Simulation summary

Task: estimate the rMS-RPBEl result for tetragonal InZnCa [I4/mmm].
Answer: theoretical E$_{g}$ 0.00 eV

Q: What does DFT-HSE06 give for orthorhombic GaIn$_{2}$Co$_{3}$Sc$_{6}$ [Cmmm]?
A: The magnetic moment is 0.30 μB per atom.

Task: estimate the DFT-PBEsol result for trigonal GaIn$_{2}$AsSb$_{2}$ [P3m1].
Answer: elastic stiffness coefficient c$_{44}$ 21.85 GPa, ν$_{VRH}$ 0.288, empirically estimated Vickers hardness 3.642 GPa, isotropic aggregate V$_{P}$ 3.799 km/s, transverse sound velocity v$_{t}$ of the polycrystalline aggregate 2.072 km/s and elastic-constant Debye temperature T$_{D}$ 220.4 K

Q: What does rMS-RPBEl give for orthorhombic Ga$_{2}$InZn$_{3}$Pd$_{3}$Rh$_{3}$ [Cmm2]?
A: The N(E) within ~0.4 eV of E$_{F}$ is 0.338 states/eV per atom.

Task: estimate the DFT-PBEsol result for rutile tungsten dioxide (-0.5% (100) biaxial strain).
Answer: cell volume per atom 10.9 Å³ per atom
As measured, unstrained WO2 (P21/c) has a volume of 11.09 Å³/atom (diffraction).

Q: What does DFT-r2SCAN give for Pd2CuIn [I4/mmm]?
A: The E$_{f}$ is -0.45 eV per atom.

Q: What does MEAM (force field) give for tetragonal Co$_{5}$Cr [P4/mmm]?
A: The cell volume per atom is 11.2 Å³ per atom.

Task: estimate the rVV10 result for trigonal PtZrHfSe$_{6}$ [P3m1] (+0.5% (0001) biaxial strain).
Answer: cell volume per atom 24.9 Å³ per atom

Q: What does DFT-PBEsol give for tetragonal MnRb$_{2}$F$_{5}$Br [I4mm] (remark: without LO-TO splitting)?
A: The maximum zone-center phonon frequency (no LO-TO splitting) is 601 cm-1.

Q: What does DFT-PBEsol give for Mg2CuAl [Amm2] (remark: without LO-TO splitting)?
A: The maximum zone-center phonon frequency (no LO-TO splitting) is 340 cm-1.

Q: What does DFT-r2SCAN give for trigonal AlHgSeI [P3m1]?
A: The cell volume per atom is 32.8 Å³ per atom.

Q: What does TM give for tetragonal PdMoNb [P4/nmm] (+2% (001) biaxial strain)?
A: The cell volume per atom is 16.4 Å³ per atom.

Task: estimate the DFT-r2SCAN result for orthorhombic GaAl$_{2}$MgBa [F222].
Answer: mean nearest-neighbour (NN) distance of aluminum for a coordination number of 4 2.763 Å

Q: What does DFT-r2SCAN give for tetragonal AlInSrTe$_{4}$ [P4/nbm]?
A: The cell volume per atom is 35.8 Å³ per atom.

Q: What does PET-OMAD-S (machine-learned potential) give for orthorhombic Ga$_{2}$Al$_{2}$PAs$_{3}$ [Pmm2]?
A: The cell volume per atom is 22.2 Å³ per atom.

Q: What does HISS+SOC give for monoclinic Au$_{2}$Ag$_{2}$CsRbP$_{2}$ [C2]?
A: The theoretical E$_{g}$ is 1.56 eV.

Q: What does PET-OMAD-S (machine-learned potential) give for cubic SrBaGe [F$\bar{4}$3m] (remark: without LO-TO splitting)?
A: The maximum zone-center phonon frequency (no LO-TO splitting) is 113 cm-1.

Task: estimate the DFT-r2SCAN result for tetragonal Ir$_{2}$BaP$_{2}$ [I4/mmm] (with the lattice vectors of BaIr$_{2}$As$_{2}$).
Answer: electron-phonon resistivity at 300 K 46.9 μΩ cm

Task: estimate the DFT-r2SCAN result for cubic SnCo$_{2}$Sc [Fm$\bar{3}$m] (+1.5% (001) biaxial strain).
Answer: lowest zone-centre optic mode frequency (negative when imaginary) 172.9 cm-1

Q: What does DFT-PBEsol give for cubic RhNaRb$_{2}$F$_{6}$ [Fm$\bar{3}$m]?
A: The incompressibility is 46 GPa.

Q: What does DFT-HSE06 give for monoclinic AlIn$_{3}$AsSb$_{3}$ [Pm]?
A: The theoretical lowest direct bandgap is 0.254 eV.

Q: What does HISS+SOC give for CaAs3 [C2/m]?
A: The cell volume per atom is 23.4 Å³ per atom.
As measured, CaAs3 (P-1) has a volume of 22.86 Å³/atom (diffraction).

Q: What does DFT-r2SCAN give for monoclinic VCsOBr$_{4}$ [C2] (remark: doubtful)?
A: The static k value is 6.8.

Q: What does DFT-HSE06 give for rhombohedral SnSi$_{3}$ [R$\bar{3}$m] ((0001) plane strained biaxially by +3%, remaining dimensions unchanged)?
A: The theoretical E$_{g}$ is 0.57 eV.